| formula | symmetry | method | shear modulus [GPa] | Young's modulus [GPa] | measured |
|---|---|---|---|---|---|
| tetragonal LiInPo2 | I-42d, #122 | r2SCAN+rVV10 | 9 | 24 | - |
| monoclinic boron trisulfide | C2, #5 | r2SCAN | 1 | 3 | - |
| hexagonal ThAlSi2 | P-6m2, #187 | r2SCAN | 45 | 115 | - |
| ScNb3B8 | P6/mmm | r2SCAN | 232 | 543 | - |
| cubic HfCoNi4 | F-43m, #216 | r2SCAN | 102 | 262 | - |
| rhombohedral chromium diboride | R-3m, #166 | r2SCAN | 213 | 492 | CrB2 (P6/mmm): shear modulus = 175 GPa (single crystal, 300 K, rectangular parallelepiped resonance), Young's modulus = 540 GPa |
| FeNiSb | F-43m | r2SCAN | 49 | 129 | - |
| rhombohedral Cs3K7BaSb4 | R3m, #160 | r2SCAN | 10 | 25 | - |
| Sc2V6Ru16ZnGe3Sb4 | R-3m | r2SCAN | 119 | 304 | - |
| monoclinic PdH2S4O14 | P2_1/c, #14 | r2SCAN+rVV10 | 14 | 35 | - |
| spinel cobalt ferrite | Fd-3m, #227 | r2SCAN+U | 71 | 189 | - |
| tetragonal VRh2Pt | P4/mmm, #123 | r2SCAN | 153 | 385 | - |
| Li3Sc3MgCu4Ga4 | R3m | PBEsol | 45 | 113 | - |
| rhombohedral Fe5AlGeSi3 | R3m, #160 | r2SCAN | 143 | 359 | - |
| SmScRu2Si2 | P4/nmm | r2SCAN | 51.5 | 133 | - |
| orthorhombic strontium scandate | Cmcm, #63 | r2SCAN | 86 | 217 | - |